Calculated properties

GaCrV3Se8 (space group R3m) by r2SCAN (remark: may be too low, without LO-TO splitting) -> phonon cutoff frequency 334 cm^-1
Ag2RhF6 (space group P42/mnm) by r2SCAN (remark: has imaginary modes; may be too low, without LO-TO splitting) -> phonon cutoff frequency 545 cm^-1
TlYVCl6 (space group P-31c) by r2SCAN+U+rVV10 -> phonon cutoff frequency 317 cm^-1
La7AgMn8O24 (space group Pm-3m) by r2SCAN+U (remark: has imaginary modes; may be too low, without LO-TO splitting) -> phonon cutoff frequency 620 cm^-1
AuGe2S2 (space group C2/m) by r2SCAN+rVV10 -> phonon cutoff frequency 411 cm^-1
Li4Be3(AsO4)3Cl (space group P-43n) by r2SCAN -> phonon cutoff frequency 948 cm^-1, frequency of the uppermost LO branch as q → 0 948 cm^-1, average phonon frequency 467 cm^-1, Debye temperature from the first moment of the phonon density of states 896 K, maximum phonon gap width Δω_max 121 cm^-1, zero-point energy 86.9 meV atom⁻¹
tetragonal WSi2 by r2SCAN -> phonon cutoff frequency 468 cm^-1, average phonon frequency 281 cm^-1, Debye temperature from the first moment of the phonon density of states 539 K, maximum phonon gap width Δω_max 45 cm^-1, zero-point energy 52.2 meV atom⁻¹, specific heat at constant volume at 298 K 0.265 J g⁻¹ K⁻¹ [measured: Debye temperature = 625 K (single crystal, from elastic constants, from pulse-echo elastic constants at room temperature)]
CaPdF6 (space group P-31c) by r2SCAN -> phonon cutoff frequency 663 cm^-1, frequency of the uppermost LO branch as q → 0 663 cm^-1, average phonon frequency 296 cm^-1, Debye temperature from the first moment of the phonon density of states 567 K, maximum phonon gap width Δω_max 204 cm^-1, zero-point energy 55.0 meV atom⁻¹